DFT results

compound  symmetry  system  functional  remark  result  measured
trigonal TaSiC2  P3m1, trigonal  -  PET-OMat-S (machine-learned potential)  without LO-TO splitting  ω_max(Γ) 766 1/cm  -
antiperovskite Mn3GaC  -  -  SevenNet-l3i5 (machine-learned potential)  -  formation energy -0.17 eV/atom  -
HfN  P63/mmc  -  r2SCAN meta-GGA  doubtful: the k-mesh, or the interpolation on it, may be too coarse  ⟨vF⟩ 4.972 10⁵ m/s  -
cubic ZrO2  Fm-3m  -  HSE06@PBE  -  calculated VBM–CBM gap 5.37 eV  band gap = 5.8 eV (cubic fluorite, indirect)
Ga5N2P2As  R3m  -1% uniaxial strain along [0001]  PET-MAD-S 1.6 (machine-learned potential)  -  energy relative to the unstrained structure 1.118 meV/atom; uniaxial stress (tension positive) -2.042 GPa  -
MnFeCo2Pt2Ni2  P4/mmm  +2.4% biaxial strain in the (001) plane  PET-OMat-S (machine-learned potential)  -  volume per atom 12.6 Å³ per atom  -
rhombohedral PdNi  R-3m, rhombohedral  under biaxial strain of +1.5% in the (0001) plane  DFT (PBEsol)  -  electronic density of states at the Fermi level N(EF) 1.727 states/eV per atom; ⟨vF⟩ 2.749 10⁵ m/s; spin polarisation of the electronic states near the Fermi level -83.22 %; largest local magnetic moment (spin contribution) 0.835 Bohr magnetons  -
monoclinic Sn2Ge2SeS2Te  Pm, monoclinic  -  rev-vdW-DF2  -  unit-cell parameter a 4.652 Å; cell parameter along the b axis 3.989 Å; c 11.16 Å; theoretical density 5.238 g/cc; average nearest-neighbor distance ⟨dNN⟩ 2.593 Å; ∠(a, c) of the conventional cell 90.08 °  -
trigonal AlBNAs  P3m1, trigonal  -  DFT (PBEsol)  -  volume per atom 12.4 Å³ per atom  -
orthorhombic Co4Ni3Cu  Pmmm, orthorhombic  -  WC  -  calculated VBM–CBM gap 0.00 eV  -
cubic ScPdSb  F-43m, cubic  lattice fixed to that of ScNiSb  revPBE  -  calculated VBM–CBM gap 0.36 eV  -
rock-salt potassium fluoride  -  under 2.5 GPa  PET-MAD-S 1.6 (machine-learned potential)  -  volume per atom 17.7 Å³ per atom  KF (Fm-3m) at ambient pressure: volume = 19.11 Å³/atom (diffraction)
orthorhombic CdZnSSe  Pmm2, orthorhombic  uniaxial strain ε = +1.6% along [001]  MS2  -  calculated lowest direct bandgap 1.169 eV  Cd0.5Zn0.5S0.5Se0.5 (wurtzite, P63mc): band gap = 2.43 eV (film, 300 K, optical transmission)
Sn2W2S7Se  Pm  -  r2SCAN+rVV10  -  density of states within about 0.4 eV of the Fermi energy 0.316 states/eV per atom  -
tetragonal erbium vanadate  I-4m2, tetragonal  -  PET-OMat-S (machine-learned potential)  -  frequency of the lowest Γ-point optical mode (negative values denote imaginary frequencies) -452.7 1/cm  -
PbBr2  Cmce  +3% biaxial strain in the (001) plane, other dimensions held  DFT-LDA  -  calculated VBM–CBM gap 2.22 eV  unstrained PbBr2 (Pnma): band gap = 4.1 eV (8 K, two-photon excitation spectroscopy)
α-quartz silicon(IV) oxide  -  -  SevenNet-0 (machine-learned potential)  -  elastic-constant Debye temperature TD 570.3 K  Debye temperature = 602 K (hexagonal, from elastic constants, from elastic data)
1T-HfSe2  P-3m1  -0.75% biaxial strain in the (0001) plane  DFT-LDA  -  energy relative to the unstrained structure 1.241 meV/atom; average in-plane stress (tensile positive) -1.178 GPa  -
La3Y3TaNbS14  P1  -  MACE-MPA-0 (machine-learned potential)  -  volume per atom 23.9 Å³ per atom  -
tetragonal BaSr2Ti3O9  P4/mmm, tetragonal  under biaxial strain of -1.6% in the (001) plane  optB88-vdW  -  calculated lowest direct bandgap 2.092 eV  -
rock-salt hafnium(IV) carbide  Fm-3m, cubic  -3% biaxial strain in (001), no Poisson relaxation  r2SCAN meta-GGA  -  density of states within about 0.2 eV of the Fermi energy 0.121 states/eV per atom  -
cubic dimercury oxide  Pn-3m, cubic  -  DFT (PBE)  doubtful  density of states within about 0.2 eV of the Fermi energy 0.337 states/eV per atom  -
SrBiNO2  I4/mcm  at 5 GPa  DFT (PBE)  -  volume per atom 15.2 Å³ per atom  -
Ta3MoSi4  Pm  -  SCAN  doubtful: it includes the strain energy of another functional's geometry  formation energy -0.29 eV/atom  -
tetragonal Sr3Fe2O5Br2  I4/mmm, tetragonal  -  DFT-LDA  -  net magnetization 0.63 Bohr magnetons per atom  -
B2 AuMg  Pm-3m  +3.6% uniaxial strain along [001], other dimensions held  DFT (PBE)  -  density of states within about 0.2 eV of the Fermi energy 0.293 states/eV per atom; ⟨vF⟩ 13.27 10⁵ m/s; energy relative to the unstrained structure 7.456 meV/atom; uniaxial stress (tension positive) 3.560 GPa  -
monoclinic AgIn2  C2/m, monoclinic  -  PET-OMat-S (machine-learned potential)  doubtful: it relaxed to a cell whose proportions differ from the given one's by over 8%  volume per atom 23.4 Å³ per atom  AgIn2 (I4/mcm): volume = 22.17 Å³/atom (diffraction)
WMo4  Fmmm  +3.6% shear strain between [001] and [010]  DFT (PBEsol)  -  calculated VBM–CBM gap 0.00 eV  -
monoclinic Zn2ZrTiO6  C2/m, monoclinic  under biaxial strain of -1% in the (001) plane  DFT (PBEsol)  doubtful  direction-averaged hole mass mh (harmonic mean) 0.865 m_0  -
antiferrodistortive strontium titanium trioxide  -  -  vdW-DF  -  formation energy -3.47 eV/atom  SrTiO3 (Pm-3m): formation enthalpy = -398.9 kcal/mol
WSeTe  -  nanosheet, uniaxial strain of +2% in the sheet plane, transverse to the shortest primitive vector, no Poisson relaxation  HSE06 hybrid DFT  -  calculated VBM–CBM gap 1.84 eV  -
kesterite copper nickel tin selenide  -  under biaxial strain of +1% in the (110) plane  DFT (PBEsol)  -  c 11.30 Å; theoretical density 5.954 g/cc; average nearest-neighbor distance ⟨dNN⟩ 2.357 Å; minimum first-shell coordination distance d_min of Sn 2.613 Å; largest Sn–ligand distance in the first coordination shell 2.629 Å; out-of-plane strain normal to (110) -1.225 %  unstrained Cu2NiSnSe4 (I-4): a = 5.665, c = 11.34 Å (powder X-ray diffraction)